{"compound": "CdN2Si", "space_group": "I-42d", "method": "PBEsol", "volume [Å³ per atom]": 11.8}
{"compound": "Cs3H6Re", "space_group": "Fm-3m", "method": "PET-OMat-S (machine-learned potential)", "volume [Å³ per atom]": 20.6}
{"compound": "gallium vanadate (GaVO4)", "space_group": "Cmcm", "method": "PBEsol", "volume [Å³ per atom]": 11.5}
{"compound": "In3B2P5", "space_group": "R-3m", "method": "MACE-MPA-0 (machine-learned potential)", "remark": "doubtful: it relaxed to a cell whose proportions differ from the given one's by over 8%", "volume [Å³ per atom]": 21.2}
{"compound": "Ba3CoC4", "space_group": "C2/m", "method": "r2SCAN", "volume [Å³ per atom]": 20.9}
{"compound": "U3Si", "space_group": "I4/mcm", "system": "+0.8% biaxial strain in the (100) plane", "method": "PET-OMat-S (machine-learned potential)", "volume [Å³ per atom]": 19.3, "experimental value": "unstrained U3Si (I4/mcm): volume = 19.77 Å³/atom (diffraction)"}
{"compound": "NbS6TiV", "space_group": "Cm", "method": "rev-vdW-DF2", "volume [Å³ per atom]": 18.4}
{"compound": "BaNd2O4", "space_group": "Cmcm", "method": "MACE-MPA-0 (machine-learned potential)", "volume [Å³ per atom]": 18.0}
{"compound": "Hg2PbS4Sn", "space_group": "Pmmm", "method": "optPBE-vdW", "volume [Å³ per atom]": 24.1}
{"compound": "TaCoSi", "space_group": "P42/mmc", "method": "PET-OMat-S (machine-learned potential)", "volume [Å³ per atom]": 15.3}
{"compound": "Ga8GeO4Si3", "space_group": "C2", "system": "-1.5% biaxial strain in the (100) plane", "method": "PBEsol", "volume [Å³ per atom]": 16.3}
{"compound": "Al6SSe5", "space_group": "P3m1", "method": "rev-vdW-DF2", "volume [Å³ per atom]": 24.5}
{"compound": "C22H17N", "space_group": "C2", "system": "at 3 GPa", "method": "r²SCAN+D3(BJ)-ATM", "volume [Å³ per atom]": 8.2, "experimental value": "C22H17N (C2) at ambient pressure: volume = 9.67 Å³/atom (133 K, diffraction)"}
{"compound": "I2O2Sr2Zn", "space_group": "C2/m", "method": "LDA", "volume [Å³ per atom]": 22.9}
{"compound": "LaFe4Al8", "space_group": "I4/mmm", "system": "no spin", "method": "r2SCAN", "volume [Å³ per atom]": 14.5}
{"compound": "carbon dioxide (CO2)", "space_group": "Pnma", "method": "rev-vdW-DF2", "volume [Å³ per atom]": 14.3, "experimental value": "CO2 (Pa-3): volume = 14.82 Å³/atom (150 K, diffraction)"}